- calcium cadmium chloride (CaCdCl4) in No. 12: HSE06@PBE computed E_gap 5.1 eV
- Sr4PdPb in Pmn21: DFT-PBE computed E_gap 0.0 eV
- scandium aluminum gallium nitride (Sc4AlGaN6) in No. 12, (010) surface, 9.2 Å thick: DFT-PBE computed E_gap 1.1 eV
- strontiofluorite (strontium difluoride), (111) surface, 13.5 Å thick: HSE06@PBE computed E_gap 8.3 eV
- 1T-TiTe2 in P-3m1, sheet, 2 layers: DFT (r2SCAN) computed E_gap 0.0 eV; vs experiment: bulk TiTe2 (P-3m1): band gap = 0 eV (metallic, no gap)
- tetragonal platinous sulfide, (101) surface, 12.1 Å thick: DFT-PBEsol computed E_gap 0.4 eV; vs experiment: PtS (tetragonal, B17, P42/mmc): band gap = 0.64 eV (polycrystal, thermal gap, p-type)
- hafnium titanium nitride (HfTi2N3) in No. 164, (10-10) surface, 10.6 Å thick: DFT (LDA) computed E_gap 0.0 eV
- ordered Cd0.5Hg0.5S0.5Se0.5 in No. 160, (11-20) surface, 4.2 Å thick: HSEsol computed E_gap 2.4 eV
- Janus SnSSe in No. 156, nanosheet, 2 monolayers: PBE+D3(BJ) computed E_gap 0.8 eV; vs experiment: SnSSe (alloy, P-3m1): band gap = 1.59 eV (nanostructure, diffuse reflectance)
- Sb2Se2Te in No. 160, nanosheet, 2 monolayers: DFT (LDA) computed E_gap 0.3 eV
- zirconium(IV) silicate in No. 119, (100) surface, 3.7 Å thick: HSE06@PBE computed E_gap 5.6 eV; vs experiment: bulk ZrSiO4 (amorphous): band gap = 6.0 eV
- tungsten zirconium silicide (W3Zr2Si4) in No. 12: DFT-PBEsol computed E_gap 0.0 eV
- Mg2ZnO3 in P-3m1: DFT-PBEsol computed E_gap 3.1 eV
- yttrium titanium germanide (YTiGe) in No. 129, (100) surface, 4.0 Å thick: DFT (r2SCAN) computed E_gap 0.0 eV
- ordered W0.5Mo0.5Te2, nanosheet: DFT (LDA) computed E_gap 1.2 eV
- intermetallic Sc2Al in No. 194, (10-10) surface, 16.8 Å thick: DFT (LDA) computed E_gap 0.0 eV
- ordered Ba2Zr0.5Ti0.5SnO6 in No. 139: DFT-PBE computed E_gap 1.9 eV
- barium lead vanadium selenide (BaPbV2Se6) in No. 187: hybrid DFT (HSE06) computed E_gap 0.0 eV
- magnesium lead tin sulfide (MgPb4SnS6) in No. 10, (110) surface, 10.8 Å thick: hybrid DFT (HSE06) computed E_gap 1.2 eV
- W3Mo2 in C2/m, (001) surface, 10.0 Å film: rev-vdW-DF2 computed E_gap 0.0 eV
- antimony(III) selenide in No. 62: DFT (LDA) computed E_gap 0.7 eV; vs experiment: band gap = 1.2 eV (orthorhombic)
- corundum-type In2O3 in R-3c, (0001) surface, 9.7 Å film: revPBE+D3(BJ) computed E_gap 1.6 eV; vs experiment: bulk In2O3 (corundum type, R-3c): band gap = 3.0 eV (approximate)
- ZrS2 in P21/c, (001) surface, 9.3 Å film: DFT-PBEsol computed E_gap 1.0 eV; vs experiment: ZrS2 (P-3m1): band gap = 1.68 eV (n-type)
- ordered AlTa0.5Nb0.5O4 in No. 8: DFT-PBE computed E_gap 3.2 eV
- tin zinc oxide (Sn3ZnO4) in No. 25, nanosheet, 1L nanosheet: LAK computed E_gap 2.7 eV
- CaAl2Si2, (11-20) film, about 8 Å thick, with Li for the outermost Ca: hybrid DFT (HSE06) computed E_gap 0.0 eV
- Ag2GeS3 in Cmc21, (010) surface, 3.5 Å film: HSE06@PBE computed E_gap 2.6 eV; vs experiment: bulk Ag2GeS3 (Cmc21): band gap = 2.04 eV (powder, UV-vis diffuse reflectance)
- ordered In0.5Ga0.5S0.5Se0.5 in No. 156, nanosheet, 4 monolayers: HSE06@PBE computed E_gap 1.3 eV
- magnesium cadmium zinc oxide (MgCdZnO3) in No. 156, (11-20) surface, 7.8 Å thick: DFT (r2SCAN) computed E_gap 1.4 eV
- α-germanium(II) selenide in No. 62: GLLB-SC computed E_gap 1.2 eV; vs experiment: band gap = 1.14 eV (orthorhombic, single crystal)
- MnCo in P-6m2, (11-20) surface, 6.1 Å film: DFT-PBE (remark: doubtful) computed E_gap 0.0 eV
- hafnium manganese arsenide (HfMn5As4) in No. 8: DFT-PBEsol computed E_gap 0.0 eV